We ran HSE06 hybrid DFT on orthorhombic ordered In0.4Ga0.6P0.4As0.6 in Imm2 ((001)-plane biaxial strain: -1%) and found that its cell length a is 4.018 angstrom, its b lattice parameter is 4.036 angstrom, its c is 29.25 angstrom, its ρ is 5.079 g/cc, its mean NN distance is 2.450 angstrom and its minimum first-shell distance around Ga is 2.400 angstrom.
When cubic La3NSn in Pm-3m is calculated with r2SCAN meta-GGA, the cell length a is 5.111 angstrom, the ρ is 6.834 g/cc, the mean NN distance is 2.767 angstrom and the average distance from N to its 6 nearest neighbors is 2.555 angstrom. As measured, it has a = 5.095 Å (cubic antiperovskite).
When trigonal BrClNb in P3m1 is calculated with r²SCAN+D3(BJ) (remark: doubtful: the cells may be in different spin or electronic states, so their differences needn't come from the stated change), the cell length a is 3.263 angstrom and the c is 6.844 angstrom.
When LiMgGaO3 in Imm2 is calculated with HSE06 hybrid DFT, the cell length a is 2.921 angstrom, the b lattice parameter is 4.073 angstrom, the c is 8.885 angstrom, the ρ is 4.680 g/cc, the mean NN distance is 2.016 angstrom and the average distance from Ga to its 6 nearest neighbors is 2.010 angstrom.
When trigonal ordered Mg0.5Zn0.5Te in P3m1 is calculated with r2SCAN meta-GGA, the cell length a is 4.431 angstrom, the c is 7.324 angstrom, the ρ is 4.599 g/cc and the mean NN distance is 2.690 angstrom.
We ran r²SCAN+D3(BJ) on trigonal AcF2I in P-3m1 and found that its cell length a is 4.352 angstrom, its c is 11.79 angstrom, its ρ is 6.730 g/cc, its mean NN distance is 2.742 angstrom, its minimum first-shell distance around I is 3.426 angstrom and its longest I–neighbour distance in the first coordination sphere is 3.574 angstrom.
We ran r²SCAN+D3(BJ) on rhombohedral GaS in R3m and found that its cell length a is 3.576 angstrom, its c is 23.19 angstrom, its ρ is 3.947 g/cc, its mean NN distance is 2.326 angstrom, its minimum first-shell distance around Ga is 2.325 angstrom and its longest Ga–neighbour distance in the first coordination sphere is 2.434 angstrom. Experimentally, GaS (R3m) has a = 3.601, c = 23.38 Å (3-layer polytype, powder, X-ray diffraction). Experimentally, GaS (hexagonal, P63/mmc) has a density of 3.75 g/cm³.
We ran r2SCAN meta-GGA on ScAgSe2 in P-421m and found that its cell length a is 6.584 angstrom, its c is 4.053 angstrom, its ρ is 5.874 g/cc and its mean NN distance is 2.664 angstrom. Experimentally, ScAgSe2 (orthorhombic, AgErSe2 type, P212121) has a density of 5.33 g/cm³ (X-ray density).
We ran r2SCAN meta-GGA on orthorhombic H3Na2Rb in Immm and found that its cell length a is 3.874 angstrom, its b lattice parameter is 4.753 angstrom, its c is 11.95 angstrom, its ρ is 2.029 g/cc and its mean NN distance is 2.412 angstrom.
We ran r2SCAN meta-GGA on rhombohedral CsO2Tl in R-3m and found that its cell length a is 3.551 angstrom, its c is 20.11 angstrom, its ρ is 8.373 g/cc, its mean NN distance is 2.515 angstrom, its minimum first-shell distance around Tl is 2.350 angstrom and its longest Tl–neighbour distance in the first coordination sphere is 2.350 angstrom. Measurements on it find a = 3.39, c = 20.8 Å (α-NaFeO2 type).
When hexagonal GeMn3 is calculated with r2SCAN meta-GGA, the cell length a is 5.452 angstrom, the c is 4.384 angstrom, the ρ is 6.989 g/cc, the mean NN distance is 2.687 angstrom, the minimum first-shell distance around Mn is 2.687 angstrom and the longest Mn–neighbour distance in the first coordination sphere is 2.760 angstrom. As measured, GeMn3 (P63/mmc) has a = 5.36, c = 4.32 Å (hexagonal DO19).
When orthorhombic ordered AlP0.25As0.5Sb0.25 in Pmm2 is calculated with r2SCAN meta-GGA, the cell length a is 4.064 angstrom, the b lattice parameter is 8.147 angstrom, the c is 5.734 angstrom, the ρ is 3.591 g/cc and the mean NN distance is 2.445 angstrom.